Calculated properties

HSE06@PBE run on Tl2LiInCl6 (P-3m1, trigonal), -1% uniaxial strain parallel to [0001] finished: calculated minimum direct band gap = 4.872 eV
GLLB-SC run on GeSi2N4 (Pm, monoclinic), external pressure of 10 GPa finished: calculated minimum direct band gap = 6.399 eV
r²SCAN+rVV10 run on InTaCl8 (P2, monoclinic) finished: calculated minimum direct band gap = 2.963 eV
HSE06@PBE run on δ-HAlO2 (Pmn21, orthorhombic) finished: calculated minimum direct band gap = 7.875 eV
HSE06@PBE run on BaFI (F-43m, cubic), external pressure of 4 GPa finished: calculated minimum direct band gap = 6.494 eV
mBJ run on RbAuO2 (Cmcm, orthorhombic), +2.4% (001) biaxial strain finished: calculated minimum direct band gap = 3.106 eV
PBEsol+U run on Cd2Zn2STe3 (Cm), on the lattice of Mg2Zn2STe3 finished: calculated minimum direct band gap = 0.658 eV
DFT-PBEsol run on Li2NbBiO6 (R3, rhombohedral), (0001) in-plane biaxial strain of +3.6%, no out-of-plane cell relaxation (remark: doubtful: the gap is so narrow that the bands may be crossed or inverted) finished: calculated minimum direct band gap = 0.130 eV
DFT-PBEsol run on ordered Sn0.25Ge0.75S (Pm, monoclinic) (remark: doubtful: the gap is so narrow that the bands may be crossed or inverted) finished: calculated minimum direct band gap = 0.093 eV; vs measured: Sn0.25Ge0.75S (Pnma): smallest direct gap 1.43 eV (nanostructure, diffuse reflectance)
DFT (LDA) run on zinc-blende Si0.5Ge0.5, external pressure of 4 GPa finished: calculated minimum direct band gap = 2.172 eV
DFT-PBEsol run on 27R-SiC, -2.4% uniaxial deformation along [1-100], cell otherwise fixed finished: calculated minimum direct band gap = 3.015 eV; vs measured: unstrained SiC (cubic, F-43m): smallest direct gap 6.0 eV (300 K)
B3PW91 run on KBr (Fm-3m, cubic), keeping the KI lattice finished: calculated minimum direct band gap = 5.666 eV; vs measured: unstrained KBr (Fm-3m): band gap 7.6 eV